r²SCAN predicts that W$_2$Ir$_2$C (P6$_3$/mmc) has a G of 183 GPa and a Young's modulus E of 467 GPa.
r²SCAN predicts that TiNbCN (P4/mmm) has a G of 205 GPa and a Young's modulus E of 502 GPa. Experiment gives TiNbCN (alloy, Fm-3m) a Young's modulus of 460 GPa (sound velocity).
r²SCAN predicts that Sr$_3$Al$_2$F$_{12}$ (Ia$\bar{3}$d) has a G of 26 GPa and a Young's modulus E of 67 GPa.
r²SCAN gives Ti$_2$TcBe (P4/mmm) a G of 77 GPa and a Young's modulus E of 197 GPa.
r²SCAN gives La$_2$Sc$_2$Sn$_2$O (I4/mmm) a G of 45 GPa and a Young's modulus E of 113 GPa.
r²SCAN predicts that Mo7Ti2KS18 (P-6m2, No. 187) has a G of 16 GPa and a Young's modulus E of 39 GPa.
r²SCAN predicts that Ac$_2$Si$_2$S$_7$ (P$\bar{1}$) has a G of 23 GPa and a Young's modulus E of 59 GPa.
r²SCAN gives HfFeAl (Imma) a G of 95 GPa and a Young's modulus E of 232 GPa.
r2SCAN+rVV10 predicts that Mg$_2$SiS$_4$ (Fd$\bar{3}$m) has a G of 48 GPa and a Young's modulus E of 121 GPa.
r2SCAN+rVV10 gives 2H-molybdenum sulfoselenide (P6$_3$mc) a G of 38 GPa and a Young's modulus E of 92 GPa.
r²SCAN gives CaMo$_2$As$_2$ (P$\bar{6}$m2) a G of 21 GPa and a Young's modulus E of 57 GPa.
r²SCAN gives ScGeS (P4/nmm) a G of 56 GPa and a Young's modulus E of 140 GPa.
r²SCAN gives Al3BiTe6 (P-31c, No. 163) a G of 6 GPa and a Young's modulus E of 14 GPa.
r²SCAN gives antifluorite dicalcium germanide a G of 27 GPa and a Young's modulus E of 66 GPa.
r²SCAN gives CoNi$_2$B (Pnma) a G of 89 GPa and a Young's modulus E of 237 GPa.
r²SCAN gives SnB$_3$O$_6$ (Pa$\bar{3}$) a G of 9 GPa and a Young's modulus E of 20 GPa.
r²SCAN gives LiCaAlN2 (P21/c) a G of 99 GPa and a Young's modulus E of 232 GPa.
r²SCAN predicts that Mg$_2$Sn$_3$O$_8$ (P6$_3$mc) has a G of 63 GPa and a Young's modulus E of 163 GPa.
r²SCAN predicts that HgBeF$_4$ (Pmn2$_1$) has a G of 19 GPa and a Young's modulus E of 52 GPa.
r2SCAN+rVV10 predicts that Cu$_4$Sn$_3$Sb (P6$_3$/mmc) has a G of 39 GPa and a Young's modulus E of 103 GPa.
r2SCAN+rVV10 predicts that K$_2$MgSiS$_4$ (P4/nbm) has a G of 18 GPa and a Young's modulus E of 45 GPa.
r²SCAN predicts that PaNi$_5$ (P6/mmm) has a G of 79 GPa and a Young's modulus E of 209 GPa.
r²SCAN predicts that Cu2Zr7O16 (Fddd) has a G of 35 GPa and a Young's modulus E of 99 GPa.
r²SCAN predicts that K$_4$Pd$_3$S$_2$ (P$\bar{3}$m1) has a G of 14 GPa and a Young's modulus E of 36 GPa.
r²SCAN gives BaPd$_2$P$_2$ (P4/mmm) a G of 34 GPa and a Young's modulus E of 86 GPa.
PBEsol gives YCoGa (Pnma) a G of 47 GPa and a Young's modulus E of 123 GPa.
r²SCAN predicts that Ru$_5$Os$_3$PdPt (R3m) has a G of 169 GPa and a Young's modulus E of 432 GPa.
r²SCAN gives AgBi$_8$Sc$_7$(BO$_3$)$_{16}$ (P$\bar{1}$) a G of 59 GPa and a Young's modulus E of 156 GPa.
r2SCAN+U gives Ag$_8$Mn$_7$HfF$_{48}$ (P$\bar{1}$) a G of 16 GPa and a Young's modulus E of 42 GPa.
r²SCAN predicts that KGdHfO4 (P-421m) has a G of 46 GPa and a Young's modulus E of 119 GPa.
PBEsol gives calcite-type ScBO3 (R-3c) a G of 81 GPa and a Young's modulus E of 210 GPa.
r2SCAN+U predicts that Mg$_8$Mo$_{16}$O$_{31}$N (P1) has a G of 45 GPa and a Young's modulus E of 124 GPa.